ordered InGa0.5Al0.5O3 [P-6m2, #187] was studied in PW91, where its mean electron effective mass equals 0.21 m_e.
W3TaS2Se6 [P3m1, #156] was studied in rSCAN, where its density of states within about 0.4 eV of the Fermi level equals 0.184 states/eV per atom.
RuPtGeSi [P21] was studied in PET-OMat-S (machine-learned potential) (remark: without LO-TO splitting), where its highest zone-center phonon frequency equals 422 cm-1.
Within PBE+D3(BJ), WVS4 [P-6m2, #187] (+3% (10-10) biaxial strain, out-of-plane dimension fixed) is found to have a mean distance to the nearest neighbour of 2.376 Å, a shortest distance from V to its first shell of neighbours of 2.348 Å and a longest distance from V to its first shell of neighbours of 2.367 Å.
Experimentally, unstrained BeSe (zincblende, F-43m) has a smallest direct gap of 5.5 eV (direct gap at zone centre). wurtzite beryllium selenide ((0001) plane strained biaxially by +1.5%) was studied in rVV10, where its theoretical smallest direct gap equals 3.833 eV.
MnCoPt6 [R-3m] was studied in DFT-PBEsol, where its density of states within about 0.2 eV of the Fermi level equals 1.312 states/eV per atom, its spin polarisation near the Fermi level equals -27.80 % and its largest spin moment on one atom equals 3.614 μB.
In experiments on TlPbI3 (Cmcm) at ambient pressure, the volume is 40.81 Å³/atom (diffraction). thallium lead iodide [Pm-3m, #221] (at 2 GPa) was studied in DFT-PBE, where its volume equals 46.0 Å³/atom.
Within rSCAN, a nanosheet of gallium(II) selenide is found to have an ionization energy of 6.11 eV.
Within DFT-PBEsol, Ba2CaOsO6 [Fm-3m] (at 3 GPa) is found to have a net magnetic moment of 0.16 μB/atom.
LiInHf2O6 [Pmm2, #25] was studied in PW91, where its mean electron effective mass equals 0.59 m_e.
Within DFT-PBEsol, MgSO [R3m, #160] ((0001) plane strained biaxially by -0.8%) is found to have a volume of 14.3 Å³/atom.
As measured, Ru (hcp, P63/mmc) has a Young's modulus of 432 GPa and a Poisson's ratio of 0.25. As measured, Ru (hexagonal, P63/mmc) has a shear modulus of 170 GPa (293 K). Within MACE-MPA-0 (machine-learned potential), Ru [Fm-3m] is found to have a shear modulus (Hill average) of 214.7 GPa, a Young's modulus (Hill average) of 527.0 GPa, an elastic constant C11 of 524.3 GPa, an elastic constant C12 of 220.5 GPa, an elastic constant C44 of 270.9 GPa and a Poisson's ratio (Hill average) of 0.227.
Experimentally, unstrained BN (hexagonal, P63/mmc) has a band gap of 5.95 eV (single crystal, direct, estimated from experiment). h-BN [P63/mmc] (-1% biaxial strain in the (0001) plane) was studied in GW (G0W0@PBE), where its theoretical band gap equals 5.22 eV.
Within HSE06@PBE, a nanosheet of ordered Cd0.5Zn0.5F2 (uniaxial strain of +3.6% parallel to the shortest primitive vector, no Poisson relaxation) is found to have an ionization energy of 10.54 eV.
NbSnS2 [P63/mmc, #194] (at 3 GPa) was studied in DFT-PBEsol, where its density of states within about 0.2 eV of the Fermi level equals 0.300 states/eV per atom.
Within PBE+D4, ordered InTe0.25Se0.5S0.25 [P3m1, #156] (P3m1 configuration, 12% heteroatomic pairs) is found to have a volume of 30.0 Å³/atom.
TiNbGeSi3 [C2, #5] (uniaxial strain ε = -0.5% along [100]) was studied in DFT-PBE (remark: doubtful: it includes the strain energy of another functional's geometry), where its energy relative to the unstrained cell equals 1.925 meV/atom.
Within DFT (LDA), Li2TaNbO6 [R-3] (+2.4% uniaxial strain along [0001]) is found to have a volume of 10.3 Å³/atom.
LaPb3 [Pm-3m, #221] was studied in DFT-r2SCAN (remark: doubtful), where its density of states within about 0.2 eV of the Fermi level equals 0.637 states/eV per atom and its mean Fermi velocity equals 5.450 10⁵ m/s.
Within rVV10, TiSi2C3 [P3m1, #156] is found to have a formation energy of 0.37 eV/atom.
Experimentally, unstrained CdTe (zincblende, F-43m) has a hole mass of 0.66 m_e. hexagonal cadmium telluride ((0001) plane strained biaxially by -3%) was studied in DFT-r2SCAN, where its hole mass (harmonic mean over directions) equals 0.238 m_e.
IrMoO5 [Amm2, #38] (+2.4% (001) biaxial strain, out-of-plane dimension fixed) was studied in DFT (LDA), where its theoretical band gap equals 0.00 eV.
A nanosheet of iron(II) telluride was studied in DFT-PBEsol (remark: doubtful), where its net magnetic moment equals 0.95 μB/atom.
ordered In0.5Ga0.5P0.5As0.5 [R3m, #160] ((0001) plane strained biaxially by -1.5%) was studied in DFT-PBE, where its lowest optical phonon at the zone centre (negative if imaginary) equals 55.96 cm⁻¹.